MAX-phase Ti2GaC was studied in r2SCAN meta-GGA, where its electron-phonon resistivity at 300 K equals 14.3 micro-ohm cm.
As measured, AlP (F-43m) has an electron mobility of 80 cm²/(V s) (zincblende, 300 K, high purity). zinc-blende AlP was studied in PBEsol on HSE06 bands+SOC, where its directionally averaged electron mobility at room temperature equals 523.8 cm²/(V s), its average in-plane electron mobility at room temperature (strain plane) equals 523.8 cm²/(V s), its out-of-plane component of the electron mobility μn under in-plane strain (300 K) equals 523.8 cm²/(V s), its isotropically averaged hole mobility (T = 300 K) equals 97.01 cm²/(V s), its average hole drift mobility in the plane of strain at room temperature equals 97.01 cm²/(V s) and its hole mobility μh normal to the plane of strain at room temperature equals 97.01 cm²/(V s).
2H-SnS2 (space group P-3m1, #164) ((0001) biaxial strain, ε = -2%) was studied in PBE+rVV10L, where its average electron effective mass equals 0.42 m_0.
V3CdN (space group Pm-3m, #221) (at the lattice parameters of Ni3CdN) was studied in DFT (PBE), where its N(E) within ~0.2 eV of EF equals 1.191 states/eV per atom.
Within r2SCAN meta-GGA, calcite (CaCO3) (pressurized to 10 GPa) is found to have a hole eff. mass (directional harmonic avg.) of 2.429 m_0.
Within LDA (VWN), TaHfC2 (space group R-3m) is found to have a N(E) within ~0.2 eV of EF of 0.278 states/eV per atom and an average vF of 7.398 10⁵ m/s.
When K3Sb (P63/mmc) is measured, the band gap is 1.1 eV (α). Within DFT (PBEsol), K3Sb (space group P6_3/mmc, #194) is found to have a calculated min. direct gap of 0.454 eV.
Experimentally, CdTe (F-43m) has a highest zone-centre phonon of 141 cm⁻¹ (Raman scattering). CdTe was studied in DFT (PBEsol) (remark: without LO-TO splitting), where its highest optical phonon frequency at Γ equals 142 1/cm.
Within DFT (PBEsol), TiCuAl2 (space group P3m1, #156) (remark: doubtful) is found to have an average vF of 2.649 10⁵ m/s.
Within DFT (PBEsol), SnGeO4 (space group Cmmm, #65) is found to have an isotropic shear modulus μ (Hill approximation) of 105.2 GPa, a polycrystalline Young's modulus (Hill) of 270.6 GPa, a Poisson's ratio (Voigt–Reuss–Hill average) of 0.287, an aggregate compressional wave velocity VP of 7.326 km s⁻¹ and a speed of sound (shear waves, polycrystal) of 4.007 km s⁻¹.
When TiO2 (I41/amd) at ambient pressure is measured, the volume is 11.17 Å³/atom (diffraction). Within DFT-LDA, anatase TiO2 (space group I41/amd) (at 1.5 GPa) is found to have a V/N of 10.9 Å^3/atom.
Within MACE-MPA-0 (machine-learned potential), AuCuSn2 (space group P-3m1, #164) is found to have an isotropic shear modulus μ (Hill approximation) of 20.98 GPa, a polycrystalline Young's modulus (Hill) of 57.46 GPa, a C11 of 94.42 GPa, a C12 of 66.85 GPa, a C13 of 52.49 GPa and a C33 of 129.5 GPa.